Computed values

Calculations on Ca5In4Al [P4/mmm, #123] with M06-SX yield a calculated VBM–CBM gap of 0.0 eV. Calculations on C18H10Cl2O2S2 [P-1, #2] (4 GPa) with DD-RSH-CAM yield a calculated VBM–CBM gap of 2.6 eV. As measured, C18H10Cl2O2S2 (P-1) at ambient pressure has an optical gap of 2.08 eV (295 K, optical spectroscopy). Calculations on Sr3CdO4 [Pm-3m] with HSE06 hybrid DFT yield a calculated VBM–CBM gap of 1.8 eV. Calculations on ZrSiO4 [I41/amd] (-1% biaxial strain in the (110) plane) with HSE06 hybrid DFT yield a calculated VBM–CBM gap of 6.5 eV. In the lab, unstrained ZrSiO4 (body-centred tetragonal, I41/amd) shows a band gap of 6.5 eV (approximate). Calculations on Cd2Al3GaTe8 [C2, #5] with SCAN yield a calculated VBM–CBM gap of 1.9 eV. With DFT-LDA, we obtain for Ni3Pb4 [C2/m, #12] (same cell size and shape as Ni3Sn4) a calculated VBM–CBM gap of 0.0 eV. With HSE06 hybrid DFT, we obtain for SnGeBi4Te8 [C2/m, #12] a calculated VBM–CBM gap of 0.9 eV. Calculations on Zn5SSe3Te [R3m] with HSE06 hybrid DFT yield a calculated VBM–CBM gap of 0.0 eV. Calculations on Eu2Pd2Ag [C2/c, #15] with HSE12 yield a calculated VBM–CBM gap of 0.0 eV. With optB88-vdW, we obtain for Mo2Se3Te [Pm, #6] a calculated VBM–CBM gap of 0.0 eV. In the lab, Mo2Se3Te (alloy, P63/mmc) shows an optical gap of 1.42 eV (1 layer, photoluminescence peak). With rMS-RPBEl, we obtain for CuGaP2Se6 [P-31c, #163] (same cell size and shape as AgGaP2Se6) a calculated VBM–CBM gap of 0.4 eV. With r2SCAN meta-GGA, we obtain for D019 MoCo3 (under uniaxial strain of -3% in the [1-100] direction) a calculated VBM–CBM gap of 0.0 eV. Calculations on Mo2As2P [Imm2, #44] (ordered Imm2 structure with 30% unlike-atom pairs) with HSE06 hybrid DFT yield a calculated VBM–CBM gap of 0.0 eV. With BEEF-vdW, we obtain for CoPdB2 [P21/c] (-2% uniaxial strain along [010]) a calculated VBM–CBM gap of 0.0 eV. Calculations on LiAg3 [Pm-3m, #221] with WC yield a calculated VBM–CBM gap of 0.0 eV. Calculations on CdTe2O5 [C2/c, #15] with r2SCANh yield a calculated VBM–CBM gap of 3.3 eV. With rMGGAC, we obtain for BeHg3S4 [P-43m] (at 2 GPa) a calculated VBM–CBM gap of 1.4 eV. With GGA-PBEsol, we obtain for ScTiCu2Si2 [P21/m] (on the lattice of ZrScCu2Si2) a calculated VBM–CBM gap of 0.0 eV. Calculations on CaNb2S6 [C2/m] (-1% uniaxial strain along [100]) with N12-SX yield a calculated VBM–CBM gap of 1.8 eV. Calculations on C30H32N2O2 [P-1, #2] (1 GPa) with DD-RSH-CAM yield a calculated VBM–CBM gap of 2.1 eV. With HSE06 hybrid DFT, we obtain for Ti2RuSi2 [P4/mbm, #127] a calculated VBM–CBM gap of 0.0 eV. Calculations on Ba2Pb2Sb2O [I4/mmm, #139] with revTPSS yield a calculated VBM–CBM gap of 0.0 eV. With rMS-RPBEl, we obtain for In5AlN4P2 [R3, #146] a calculated VBM–CBM gap of 0.0 eV. With HSE06 hybrid DFT, we obtain for Nb2Pd4InGa [Pmmm] (+6.75% shear strain between [001] and [100]) a calculated VBM–CBM gap of 0.0 eV.